{"compound": "TaPtSe3Te", "space_group": "No. 8", "system": "2D form, layer count 4", "method": "rev-vdW-DF2", "density of states within about 0.2 eV of the Fermi level [states/eV per atom]": 0.557}
{"compound": "UCu2Si2", "space_group": "No. 139", "system": "substitutional La impurity at the U site, 1 in every 5 substituted", "method": "PBEsol", "density of states within about 0.4 eV of the Fermi level [states/eV per atom]": 1.143, "spin polarisation near the Fermi level [%]": 68.75, "net spin moment of the cell [μB]": 9.312, "largest spin moment on one atom [μB]": 1.947}
{"compound": "GaAlNAs", "space_group": "No. 17", "system": "(110) surface plane, t_film = 10.7 Å", "method": "HSEsol", "theoretical smallest direct gap [eV]": 0.942}
{"compound": "La3Bi2Te", "space_group": "No. 71", "system": "(001) surface plane, t_film = 13.8 Å", "method": "LDA", "density of states within about 0.2 eV of the Fermi level [states/eV per atom]": 0.567}
{"compound": "LaYCo2", "space_group": "No. 5", "system": "substitutional Ir impurity at the Co site (site 1 of 2), 1 in every 14 substituted", "method": "LDA", "remark": "doubtful: it includes the strain energy of another functional's geometry", "substitution energy [eV]": -1.16}
{"compound": "Ca2Pt3ZnSi4", "space_group": "P-4m2", "system": "neutral Si interstitial, 40-atom cell, from the pure elements", "method": "rev-vdW-DF2", "remark": "doubtful: it includes the strain energy of another functional's geometry", "defect formation energy [eV]": 2.53}
{"compound": "TiAu2Zn2", "space_group": "No. 63", "system": "neutral Ti-on-Au antisite defect (next to 2 Au, 2 Ti and 8 Zn), calculated in a cell of 30 atoms", "method": "PBEsol", "density of states within about 0.4 eV of the Fermi level [states/eV per atom]": 0.589}
{"compound": "Sr2NbN3", "space_group": "C2/c", "system": "(001) surface, 6.2 Å film", "method": "HSE06", "theoretical band gap [eV]": 2.41}
{"compound": "AuAg5Zn6", "space_group": "Cmmm", "system": "(010) surface, 6.6 Å film", "method": "PBEsol", "surface energy [J/m²]": 1.07}
{"compound": "Rb2K2Cd2SnSi", "space_group": "Amm2", "method": "SOGGA", "bulk modulus [GPa]": 16}
{"compound": "La2Sc", "space_group": "No. 155", "system": "(10-10) surface plane, t_film = 7.1 Å", "method": "HSE12s+SOC", "work function [eV]": 2.83}
{"compound": "Sn2Si2Ge3", "space_group": "No. 1", "system": "neutral vacant Ge site (site 5 of 6), 42-atom simulation cell, with respect to the elemental phases", "method": "r2SCAN", "remark": "doubtful: it includes the strain energy of another functional's geometry", "defect formation energy [eV]": 2.81}
{"compound": "D019 Fe3Ge", "space_group": "P63/mmc", "method": "PBEsol", "lattice constant a [Å]": 5.056, "lattice constant c [Å]": 4.139, "observed": "a = 5.169, c = 4.222 Å (diffraction)"}
{"compound": "TaMoNiAl", "space_group": "No. 216", "method": "PBEsol", "density of states within about 0.2 eV of the Fermi level [states/eV per atom]": 0.488, "mean Fermi velocity [10⁵ m/s]": 2.400}
{"compound": "Ni2TlSe2", "space_group": "I4/mmm", "system": "neutral Se-on-Ni antisite, 25-atom cell", "method": "r2SCAN", "mean outward shift of the defect site's first shell of neighbours [Å]": 0.483, "largest shift of a host atom [Å]": 0.762}
{"compound": "KInSbH", "space_group": "No. 160", "system": "(11-20) surface plane, t_film = 6.8 Å", "method": "HSE06", "theoretical smallest direct gap [eV]": 1.232}
{"compound": "Li4BaAs2", "space_group": "R-3m", "system": "(10-11) surface, 11.4 Å film", "method": "LAK", "theoretical band gap [eV]": 1.56}
{"compound": "zinc indium selenide", "space_group": "No. 156", "method": "PET-OMat-S+D3(BJ) (machine-learned potential)", "elastic constant C44 [GPa]": 8.86, "Poisson's ratio (Hill average)": 0.340}
{"compound": "V2W2CN3", "space_group": "No. 42", "system": "neutral vacant vanadium site, 24-atom simulation cell, with respect to the elemental phases", "method": "PET-OMat-S (machine-learned potential)", "defect formation energy [eV]": 3.50}
{"compound": "Ca2MgSe3", "space_group": "No. 71", "system": "(100) surface plane, t_film = 4.0 Å", "method": "LDA", "ionization potential [eV]": 5.09}
{"compound": "WMo9", "space_group": "No. 123", "system": "(110) surface plane, t_film = 8.9 Å", "method": "HSE06", "remark": "doubtful: it includes the strain energy of another functional's geometry", "surface energy [J/m²]": 3.33}
{"compound": "BeCN2", "system": "(100) thin film, thickness t ≈ 9 Å (ordered-cell indices), Ge substitution at the outermost C sites", "method": "HSE06", "theoretical smallest direct gap [eV]": 1.842}
{"compound": "Ba2AuCu3As4", "space_group": "P-4m2", "system": "neutral Au-on-Cu antisite (4-fold site), 40-atom cell, from the pure elements", "method": "SevenNet-l3i5 (machine-learned potential)", "defect formation energy [eV]": -0.04}
{"compound": "cubic Sc2O3", "space_group": "Ia-3", "system": "Ca substituting for Sc (site 1 of 2), 1 in 16", "method": "LDA", "remark": "doubtful: it includes the strain energy of another functional's geometry", "substitution energy [eV]": 4.09}